Calculated properties

When Ca1 Lu2 O4 (Pnma) is measured, the volume is 13.29 Å³/atom (diffraction). r2SCAN predicts that Ca1 Lu2 O4 (space group Cmcm) has a V/N of 13.3 A^3/atom.

r2SCAN+rVV10 gives Cd1 I3 Li1 (space group P-3m1) a net spin moment of 0.00 Bohr magnetons per atom.

HSEsol gives WICl3 (space group Immm) a V/N of 27.6 A^3/atom.

r2SCAN gives Ca5 N10 Sr2 (space group C2/m) a ΔHf of -0.68 eV per atom.